Computed values

TlVTe3 in C222_1, #20 | PBEsol | atomic volume 28 A^3/atom
GaIn2AlN4 in Cmmm | HSE06 | calculated minimum direct energy gap 1.770 eV
FeSi-type RuSi in P213, +2.25% biaxial strain in the (001) plane | HSE06 | calculated band-gap energy 0.6 eV [experiment: unstrained RuSi (P213): band gap 0.26 eV (electrical transport)]
TaPt2Cu in I4/mmm, #139 | HSE06 (remark: without LO-TO splitting) | highest-frequency Γ mode without LO–TO splitting 188 cm-1
PdIn2 in I4/mcm, #140 | PBEsol | direction-averaged Drude plasma frequency 6.463 eV | in-plane Drude plasma frequency 6.839 eV | c-axis unscreened plasma energy 5.638 eV | direction-averaged ρλ 11.45 10⁻¹⁶ Ω m² | ρλ perpendicular to the c-axis 10.74 10⁻¹⁶ Ω m² | product of resistivity and electron mean free path along the c direction 13.18 10⁻¹⁶ Ω m²
Ti3MoGe2 in P2/m, #10 | r2SCAN | electronic density of states near the Fermi level (within about 0.4 eV) 0.665 states/eV per atom
Ta3Nb2Rh in P4/mmm | PBEsol (remark: without LO-TO splitting) | highest-frequency Γ mode without LO–TO splitting 227 cm-1
RbZn2BO3Br2 in R32, #155 | SevenNet-l3i5 (machine-learned potential) | atomic volume 25 A^3/atom
YCoC2 in Amm2, #38 | LDA | electronic density of states near the Fermi level (within about 0.2 eV) 0.382 states/eV per atom | Fermi-surface average of vF 2.391 10⁵ m/s
PdRhIn2 in P4/mmm, #123 | MGGAC | electronic density of states near the Fermi level (within about 0.2 eV) 0.466 states/eV per atom | Fermi-surface average of vF 5.690 10⁵ m/s
CoPt in Pmma, #51 | PBEsol | lowest ω_opt(Γ) (< 0 if imaginary) 73.35 cm-1
Pd2Ga3 in P-3m1, #164 | MACE-MPA-0 (machine-learned potential) | bulk modulus K 102 GPa
Au2Al in C2/m | PET-MAD-S 1.6 (machine-learned potential) | formation energy -0.3 eV/atom [experiment: Au2Al (phase not stated): formation enthalpy -25 kcal/mol (298 K)]
Ti3S2Se4 in P-3m1, #164 | LDA (VWN) | electronic density of states near the Fermi level (within about 0.2 eV) 0.304 states/eV per atom
ordered Si0.5Ge0.25Sn0.25 in P3m1, #156, -2% isotropic strain within the (10-10) plane | PBEsol | electronic density of states near the Fermi level (within about 0.2 eV) 0.149 states/eV per atom | E_strained − E_unstrained 8.663 meV/atom | average in-plane stress (σxx + σyy)/2 (tensile > 0) -2.978 GPa
MgIn3 in Fmmm, #69 | LDA | electronic density of states near the Fermi level (within about 0.4 eV) 0.396 states/eV per atom